First-principles data

ordered Mg0.5Zn0.5O (space group Pmn2_1) by DFT-LDA → calculated minimum vertical band gap 1.680 eV [experiment: Mg0.5Zn0.5O (alloy, P63mc): band gap 4.5 eV (film)]
α-N4Si3 by PBE0 → calculated minimum vertical band gap 6.921 eV [experiment: optical gap 5.6 eV (powder, diffuse reflectance edge)]
MoO3 (space group Pna2_1), under +1.5% shear between [001] and [010] by RPBE → calculated minimum vertical band gap 1.428 eV [experiment: MoO3 (orthorhombic alpha-MoO3, Pnma): smallest direct gap 3.2 eV (nanostructure, diffuse reflectance spectroscopy)]
AlBr3, sheet, on the lattice of IrBr3 by HSEsol → calculated minimum vertical band gap 5.325 eV
Ta3VO10 (space group Pm), at 12 GPa by hybrid DFT (HSE06) → calculated minimum vertical band gap 2.959 eV
ordered WS0.75SeTe0.25 (space group Cm), uniaxial [010] strain of -1.6% by DFT-LDA → calculated minimum vertical band gap 1.187 eV
B1 PbS, +0.5% (001) biaxial strain by GW (G₀W₀@PBE) → calculated minimum vertical band gap 0.850 eV [experiment: unstrained PbS (rocksalt, Fm-3m): smallest direct gap 0.41 eV (300 K, direct)]
ordered GaP0.125As0.875 (space group Cm), under +3.6% shear between [001] and [010] by HSE06@PBE → calculated minimum vertical band gap 0.871 eV
MgCdF4 (space group Cmmm), -1.5% biaxial strain in the (010) plane by GLLB-SC → calculated minimum vertical band gap 8.078 eV
Li2GaAlO4 (space group C2/m), +3% biaxial strain in the (010) plane by PBE+D3(BJ) → calculated minimum vertical band gap 4.677 eV
4H-Ge, +2.25% biaxial (0001) strain at constant perpendicular cell length by PBE0 (remark: doubtful: the step to a band edge, which was taken from another method's bands, may not hold here) → calculated minimum vertical band gap 0.629 eV
ordered Cd0.2Zn0.8S (space group I-4m2), +3% (110) biaxial strain by DFT (PBE) → calculated minimum vertical band gap 1.470 eV [experiment: Cd0.2Zn0.8S (alloy, F-43m): band gap 3.25 eV (film, 190 nm, optical absorption)]
CaSrPt2O6 (space group P-6m2) by HSE06@PBE → calculated minimum vertical band gap 3.597 eV
ordered Ba0.5Sr0.5Zr0.5Hf0.5O3 (space group F-43m) by PBE0@PBE → calculated minimum vertical band gap 5.976 eV
C2SiZr (space group P3m1) by HSE06@PBE → calculated minimum vertical band gap 1.684 eV
ordered PbS0.4Se0.6 (space group C2/m) by HSE06@PBE → calculated minimum vertical band gap 0.589 eV
GaN (space group R-3m) by DFT (PBEsol) → calculated minimum vertical band gap 1.146 eV [experiment: GaN (2H, P63mc): band gap 3.4 eV]
AlAs2Ga2Sb (space group I-4m2) by GW (G₀W₀@PBE) → calculated minimum vertical band gap 0.855 eV
baddeleyite-type O2Ti by revPBE → calculated minimum vertical band gap 2.317 eV [experiment: O2Ti (anatase, I41/amd): smallest direct gap 3.5 eV]
GeNa2S4Sr (space group I-42m), uniaxial [001] strain of +1.5% by HSE06@PBE → calculated minimum vertical band gap 3.611 eV [experiment: unstrained GeNa2S4Sr (R3c): band gap 3.8 eV (powder, optical absorption edge)]
otavite (CCdO3) by PBE0 → calculated minimum vertical band gap 6.337 eV
wurtzite BeTe by hybrid DFT (HSE06) → calculated minimum vertical band gap 3.544 eV [experiment: BeTe (F-43m): smallest direct gap 4.2 eV]
AlIn5P6 (space group Cm), uniaxial [001] strain of -1% by HSE06@PBE → calculated minimum vertical band gap 1.697 eV
Ga4N6ScY (space group Cm), -1.6% (100) biaxial strain by DFT (r2SCAN) → calculated minimum vertical band gap 3.140 eV
InO3Sc (space group R-3c) by DFT (PBE) → calculated minimum vertical band gap 2.054 eV
InSb3Se4Te2, ultrathin sheet by HSE06@PBE → calculated minimum vertical band gap 1.286 eV
ZrSnS2Se2, sheet by hybrid DFT (HSE06) (remark: doubtful: the step to a band edge, which was taken from another method's bands, may not hold here) → calculated minimum vertical band gap 0.872 eV
ordered Hf0.25Zr0.5Ti0.25O2 (space group C222) by hybrid DFT (HSE06) → calculated minimum vertical band gap 4.628 eV
Al3In2NP4 (space group Cm), +2% (010) biaxial strain by HSE06@PBE → calculated minimum vertical band gap 1.129 eV
O4SiTi (space group P-42_1m) by GW (G₀W₀@PBE) → calculated minimum vertical band gap 3.351 eV
ordered Ga0.75Al0.25N (space group P3m1) by GLLB-SC → calculated minimum vertical band gap 3.816 eV [experiment: Ga0.75Al0.25N (alloy, P63mc): band gap 3.95 eV (film, 106 nm, 300 K, spectroscopic ellipsometry)]
CdCsF3 (space group Pm-3m), fixed CsMgF3 cell by DFT (PBEsol) → calculated minimum vertical band gap 5.734 eV